Simulation summary

Y6Ni2Li3CuAl6 in P-6
functional: PBEsol+DMFT
theoretical band gap: 0.00 eV

Ta2NbVN4 in Pmm2, C substituting for N (next to 1 Nb, 3 Ta and 2 V), 1 in 16
functional: MS1
near-Fermi-level density of states (DOS, window half-width ≈ 0.4 eV): 0.251 states/eV per atom

Mo<sub>7</sub>W<sub>5</sub> in No. 10
functional: HSE12s
near-Fermi-level density of states (DOS, window half-width ≈ 0.4 eV): 0.415 states/eV per atom

URuGa5 in P4/mmm, neutral Ru vacancy, 28-atom cell, from the pure elements
functional: DFT (PBEsol)
defect formation energy: 1.85 eV

At<sub>4</sub>Hf in No. 2, neutral V<sub>At</sub> center (2-fold site), 30-atom simulation cell
functional: HSE06+D3(BJ)
theoretical largest energy gap near the Fermi level: 1.091 eV
theoretical E<sub>gap</sub> (HOMO-LUMO): 1.045 eV
net spin magnetisation per cell: 1 Bohr magnetons
largest on-site spin moment: 0.312 Bohr magnetons

Ga<sub>3</sub>Zr<sub>5</sub> in No. 193, Hf<sub>Zr</sub> center (8-fold site), 1 of 20 replaced
functional: DFT (PBEsol)
energy of substitution: 0.13 eV

NaP4N7 in C2/c, Sb substituting for P (site 1 of 2), 1 in 16
functional: DSH
theoretical largest energy gap near the Fermi level: 5.867 eV
theoretical E<sub>gap</sub> (HOMO-LUMO): 5.867 eV

VCl3 in R-3, sheet, 1 layer
functional: vdW-DF2
work function: 6.07 eV

Au<sub>6</sub>CaLa<sub>5</sub> in No. 71
functional: HSE06 hybrid DFT
near-Fermi-level density of states (DOS, window half-width ≈ 0.4 eV): 0.620 states/eV per atom

willemite-type GeO<sub>4</sub>Zn<sub>2</sub>
functional: HISS
theoretical largest energy gap near the Fermi level: 5.090 eV
theoretical E<sub>gap</sub> (HOMO-LUMO): 5.090 eV
experimental value: band gap = 4.4 eV (powder, diffuse reflectance)

Hf4CoAg in P4/mmm, (110) surface, 8.9 Å film
functional: HSE06 hybrid DFT
remark: doubtful
work function: 3.95 eV

AgHfInPd in No. 216
functional: PET-OMAD-S (machine-learned potential)
remark: without LO-TO splitting
highest phonon wavenumber at q = 0 (without LO–TO splitting): 148 cm^-1

CdGaAsS in R3m, (11-20) surface, 12.1 Å film
functional: r2SCAN meta-GGA
ionization potential (IP): 5.64 eV

La2Ni4AuSb3 in P-4m2, Hg substituting for Au, 1 in 4
functional: SOGGA
energy of substitution: 0.25 eV

FH<sub>5</sub>Rb<sub>2</sub>Si in No. 107, (100) surface, 11.4 Å slab
functional: HSE06 hybrid DFT
ionization potential (IP): 4.97 eV

CSbTi<sub>2</sub> in No. 166, N<sub>C</sub> center, 1 of 7 replaced
functional: HSE06 hybrid DFT
near-Fermi-level density of states (DOS, window half-width ≈ 0.4 eV): 0.636 states/eV per atom

Ca<sub>2</sub>O<sub>3</sub>Zn in No. 36, P<sub>O</sub> center (4-fold site), 1 of 24 replaced
functional: DFT-LDA
net spin magnetisation per cell: 1 Bohr magnetons
largest on-site spin moment: 0.387 Bohr magnetons

SrBi2HfS5O in P1
functional: DFT (PBEsol)
formation energy: -1.28 eV/atom

AlBiS<sub>2</sub> in No. 166, (11-20) surface, 10.5 Å slab
functional: r2SCAN meta-GGA
ionization potential (IP): 5.08 eV

HfInTi<sub>2</sub> in No. 123, Zn<sub>In</sub> center, 1 of 8 replaced
functional: rev-vdW-DF2
near-Fermi-level density of states (DOS, window half-width ≈ 0.4 eV): 1.181 states/eV per atom

La2AlSi, (110) film, about 10 Å thick (on the ordered crystal's own axes)
functional: SG4
work function: 2.67 eV

H<sub>6</sub>IrK<sub>2</sub>Na in No. 225
functional: r²SCAN+SOC
theoretical largest energy gap near the Fermi level: 2.602 eV
theoretical E<sub>gap</sub> (HOMO-LUMO): 2.602 eV

Ca<sub>2</sub>I<sub>6</sub>Pb in No. 162, ultrathin sheet, 2-layer stack
functional: HSE06+D3
conduction band minimum below the vacuum level: 2.78 eV

PdGeSe4 in P-1, Sb substituting for Ge, 1 in 6
functional: rVV10
near-Fermi-level density of states (DOS, window half-width ≈ 0.4 eV): 0.399 states/eV per atom

Co<sub>2</sub>NiPd in No. 187, neutral Ni<sub>Pd</sub> center, 36-atom cell, μ<sub>i</sub> = μ<sub>i</sub>(pure element)
functional: DFT (PBEsol)
defect formation energy: -0.34 eV

In4GaAs3Sb2 in Cm, (010) surface, 8.7 Å film
functional: N12-SX
theoretical minimum direct band gap: 1.510 eV

Ag<sub>4</sub>Zn in No. 12, Cu<sub>Ag</sub> center, 1 of 24 replaced
functional: WC
remark: doubtful: it includes the strain energy of another functional's geometry
energy of substitution: 0.26 eV

Ge<sub>2</sub>Sc<sub>3</sub> in No. 148, neutral Sc<sub>i</sub> center, 30-atom supercell, Sc-rich conditions
functional: DFT (PBEsol)
defect formation energy: 0.54 eV

Ba<sub>3</sub>Nb<sub>2</sub>S<sub>7</sub> in No. 139, neutral V<sub>S</sub> center (site 1 of 3), 24-atom simulation cell
functional: r²SCAN+SOC
remark: doubtful: the average over energy may be far from the value at the Fermi level itself, and can even change the other way
near-Fermi-level density of states (DOS, window half-width ≈ 0.4 eV): 0.465 states/eV per atom

IrO<sub>6</sub>Sc<sub>2</sub> in No. 136, neutral V<sub>O</sub> center (site 1 of 2), 36-atom cell, μ<sub>i</sub> = μ<sub>i</sub>(pure element)
functional: SevenNet-l3i5 (machine-learned potential)
defect formation energy: 2.18 eV

Eu3Bi2S4F4 in I4/mmm, sheet, 1 layer
functional: rVV10
spin polarization around the Fermi energy: 92.12 %
largest on-site spin moment: 6.657 Bohr magnetons

Tl2HgSiTe4 in I-42m
functional: PET-OMat-S (machine-learned potential)
B<sub>0</sub>: 20 GPa